| Compound | Space group | Method | Cell volume per atom [Å³/atom] | expt. |
|---|---|---|---|---|
| Ba2SnPbO6 | P4/mmm | DFT-PBEsol | 15 | - |
| AgTaO3 (silver tantalate) | Cmcm | r2SCAN+rVV10 | 17 | AgTaO3 (R3c): volume = 12.10 Å³/atom (diffraction) |